Calculations on BaNiSnGe₂ (barium nickel tin germanide) (I4mm, No. 107) with SevenNet-l3i5 (machine-learned potential) yield a mean atomic volume of 22.7 Å³ per atom.

Calculations on AgAlS₂ (silver thioaluminate) (P3m1, No. 156) (+1% uniaxial strain along [11-20]) with r²SCAN yield a mean atomic volume of 18.4 Å³ per atom. As measured, unstrained AgAlS2 (P3m1) has a volume of 18.14 Å³/atom (diffraction).